First-principles data

Crystal, Symmetry, System, experiment, Method, Remark, Result
Ti2Si3C5, Cm, "B substituting for C (site 1 of 5), 1 in 15", -, PBE, doubtful: it includes the strain energy of another functional's geometry, substitution energy 1.64 eV
tetragonal MnCoNi₆, "P4/mmm, No. 123", "neutral antisite Mn on the Ni sublattice (next to 4 Mn and 8 Ni), 32-atom simulation cell, with respect to the elemental phases", -, PBEsol, -, formation energy 0.68 eV
ScAgGe, P-62m, "(10-10) surface, 15.7 Å film", -, PBE, -, density of states within about 0.2 eV of the Fermi level 0.396 states/eV per atom
trigonal CdZn₅S₃O₃, "P3m1, No. 156", -, -, SevenNet-0 (machine-learned potential), -, elastic Debye temperature 287.7 K
trigonal Sn₄S₅Se₃, "P3m1, No. 156", "Al atom occupying a Sn lattice site (site 2 of 4), 1 in every 12 substituted", "undoped SnS1.25Se0.75 (alloy, P-3m1): optical gap 1.71 eV (300 K, piezoreflectance)", optB88-vdW, -, calculated widest gap near the Fermi level 0.340 eV; calculated gap between filled and empty levels 0.000 eV
tetragonal ZnAlGaSe₄, "I4̄, No. 82", -, -, PBE, -, static dielectric constant 10.1
Al2Ga2PAs2Sb, P2, -, -, PBE, -, formation energy -0.34 eV per atom
trigonal TaNb₂CN₂, "P3m1, No. 156", "Bi atom occupying a Nb lattice site (next to 6 N), 1 in every 8 substituted", -, r²SCAN, -, lattice constant a 3.021 Å; lattice constant c 8.696 Å; mean distance from the doped site to its 6 nearest neighbours 2.448 Å; change in volume per atom 3.673 %
orthorhombic Ta₃VO₁₀, "Amm2, No. 38", "Hf atom occupying a Ta lattice site (site 3 of 3), 1 in every 9 substituted", -, PBE, -, net spin moment of the cell 1 μB; largest spin moment on one atom 0.262 μB
CaPd2Si2, I4/mmm, "Ge substituting for Si, 1 in 10", -, PBEsol, -, substitution energy 0.25 eV
orthorhombic GeS, Pnma, "sheet, 3 layers", GeS (Pnma): electron affinity 4.11 eV (photoemission ionisation energy minus band gap), LDA, -, electron affinity 3.72 eV
rhombohedral In₄AlGa₃As₄Sb₄, "R3m, No. 160", -, -, PET-MAD-S 1.6 (machine-learned potential), -, formation energy -0.32 eV per atom